Calculated properties

| compound | space group | system | lab value | method | calculated band gap [eV] |
|---|---|---|---|---|---|
| SnSSe | P1 | - | SnSSe (alloy, P-3m1): band gap 1.59 eV (nanostructure, diffuse reflectance) | HSE06@PBE | 2.22 |
| Cs2Pb2ClBr5 | Fmm2 | -2.4% biaxial strain in the (010) plane, other dimensions held | - | PBE0@PBE | 2.85 |